Calculated properties

Os2ScZr(1 1 0) (Fm-3m) was studied in DFT-r2SCAN, where its workfunction equals 4.28 eV.
Within DFT-HSE06, LuO6SbSn (P312) is found to have a calculated band gap of 4.74 eV.
Mg2P4SiSn (I-4) was studied in phonons at Γ and the response to a field (r2SCAN), where its ε_static as supplied to AMSET equals 10.5 and its ħω_po equals 47 meV.
N4Sc3Ti (Pm-3m) was studied in DFT-r2SCAN, where its ΔR between polarizations at 633 nm equals 0 points, its mean imaginary relative permittivity ε″ due to interband transitions in the 800–2500 nm range equals 1.7, its spectrally averaged (700–1350 nm) volume-normalised absorption of a small nanosphere in water equals 22.7 μm² per μm³ and its spectrally averaged (400–700 nm) volume-normalised absorption of a small nanosphere in water equals 6.0 μm² per μm³.
IrSbTe (P213) was studied in DFT-r2SCAN, where its phonon thermal conductivity κph in the direction where it is highest, from the Boltzmann equation with r2SCAN at 300 K equals 17.75 W/mK.
Mo3Ti5 (Pmm2) was studied in DFT-r2SCAN, where its bulk elastic modulus equals 150 GPa.
Within r2SCAN+rVV10, wurtzite aluminium antimonide (P63mc) is found to have a shear modulus of elasticity of 31 GPa and a Young's modulus (Y) of 80 GPa. In the lab, AlSb (F-43m) shows a shear modulus of 32.5 GPa (isotropic average). In the lab, AlSb (zincblende, F-43m) shows a Young's modulus of 79.4 GPa (isotropic polycrystal average).
FeGe2 (I4/mcm) was studied in DFT-r2SCAN, where its bulk elastic modulus equals 117 GPa.
Within G0W0 from r2SCAN (with r2SCAN's spin-orbit coupling added), CsO2Tl (R-3m) is found to have a calculated minimum direct gap minus fundamental gap from G0W0 with spin-orbit coupling of 0.14 eV.
Within r2SCANh, Na2O7Te2 (Imma) is found to have a formation energy from the elements of -1.37 eV per atom.
O3Rb2Sn2 (R-3m) was studied in DFT-r2SCAN, where its shear modulus of elasticity equals 23 GPa and its Young's modulus (Y) equals 54 GPa.
Ag3F6Ni (P21/c) was studied in r2SCAN+U, where its formation energy from the elements equals -1.56 eV per atom.
Within strained cells' levels (r2SCAN, without spin-orbit coupling), B2AsP (I-42d) is found to have a deformation potential E_def of the valence band of 4.1 eV.
Sr6YAl(BO3)6 (R-3) was studied in Boltzmann equation in r2SCAN, where its relative coherence contribution to the lattice thermal conductivity at 300 K (BTE, r2SCAN) equals 16.10 %, its κph anisotropy ratio (max/min, 300 K, r2SCAN-BTE) equals 1.12, its minimum over directions of the r2SCAN lattice thermal conductivity (LTC) at 300 K equals 2.30 W/mK, its r2SCAN BTE mode-averaged phonon linewidth normalized by frequency at 300 K equals 2.30 % and its κl,avg (300 K, phonon BTE, r2SCAN) equals 2.39 W/mK.
Within r2SCAN+rVV10, La3STe2 (P-3m1) is found to have a bulk elastic modulus of 67 GPa.
N2SrZn2 (P-3m1) was studied in DFT-HSE06, where its calculated direct band gap equals 1.65 eV, its calculated fundamental gap including spin–orbit effects equals 1.65 eV, its crystallographic density Dx equals 6.09 g/cm³ and its decomposition energy (negative if stable) equals 14 meV per atom. Experiment gives it a band gap of 1.6 eV (powder).